Computed values

Formula  Space group  Case  measured  Functional  Remark  Volume [Å³/atom]
Cu4CaP2  R-3m  -  -  r²SCAN  -  14.7
AuRaSF  P4/nmm  -  -  SCAN  -  21.8
SnAu2MgCa  I-4m2  -  -  optB86b-vdW  -  22.9
Ag2W3Ta  Cmmm  -  -  r²SCAN  -  16.6
PtAu5  Cmmm  -3.6% biaxial strain in the (100) plane  -  PBEsol  -  16.3
cuprite (cuprous oxide)  -  (111) biaxial strain, ε = +3%  unstrained Cu2O (Pn-3m): volume = 12.97 Å³/atom (diffraction)  rigid-ion Morse (force field)  -  13.3
PtTa5  C2/m  -  -  r²SCAN  -  17.5
HfSi4C5  P3m1  -  -  optB88-vdW  -  11.5
dolomite-type MgSrC2O6  -  -  -  PBEsol  -  11.4
MgCd2ZnSe4  Pm  -  -  PET-MAD-S 1.6 (machine-learned potential)  -  26.6
InGaSTe2  Cc  -1.5% biaxial strain in the (001) plane  -  LDA  -  28.7
ZnO  F-43m  -0.8% biaxial strain in the (110) plane  unstrained ZnO (P63mc): volume = 11.80 Å³/atom (diffraction)  Tersoff (force field)  -  11.7
BeMgZn2S4  P-42m  -0.5% biaxial strain in the (100) plane  -  AM05  -  18.6
NiCa4  Pm-3m  -  -  HSE06  -  35.4
PbSc2RuO6  R3  +1% biaxial strain in the (0001) plane  -  SevenNet-l3i5 (machine-learned potential)  -  13.1
PbZnAsSb  Cc  -  -  SG4  -  29.1
Ti2W3  R-3m  -  -  r²SCAN  -  15.9
AlWO4  Cmmm  -1.5% axial strain in the [001] direction  unstrained AlWO4 (C2/m): volume = 9.78 Å³/atom (diffraction)  PET-OMat-S (machine-learned potential)  doubtful: it relaxed to a cell whose proportions differ from the given one's by over 8%  10.5
CuAl4  I4/mmm  -  -  PET-OMAD-S (machine-learned potential)  -  14.9
low cristobalite (silica)  -  (100) biaxial strain, ε = +1%  unstrained SiO2 (P41212): volume = 14.27 Å³/atom (diffraction)  PET-OMat-S (machine-learned potential)  -  15.6
Rh6Li3Si2Ge  Immm  -  -  HSE06  -  11.9
TiGe  P4/mmm  -  -  rev-vdW-DF2  -  16.0
SnPbSSe  R3m  +1.6% axial strain in the [1-100] direction  -  LDA  -  25.5
ordered Hg0.5Mg0.5S  P3m1  -  -  PBEsol  -  24.0
silver indium sulfide  P3m1  -  AgInS2 (R-3m): volume = 19.76 Å³/atom (diffraction)  r²SCAN  -  21.7
beta-barium hexafluorozirconate  -  (001) biaxial strain, ε = +3%  unstrained BaZrF6 (Cmme): volume = 15.02 Å³/atom (293 K, diffraction)  r²SCAN  -  15.3
SnInAu  P42/mmc  -  -  r²SCAN  -  24.4
AgY2Si  Amm2  -  -  HSE03  -  23.9
ordered In0.5Ga0.25Al0.25P  R3m  -  -  r²SCAN  -  23.0
ordered Ta0.75Nb0.25CoGe  P-43m  +0.5% axial strain in the [110] direction  -  rVV10  -  16.0
KRbCdSnCl6  R3  -  -  HSE06  -  30.5
Al4Ni3Fe  P4/mmm  (100) biaxial strain, ε = +2.4%  -  r²SCAN  -  12.0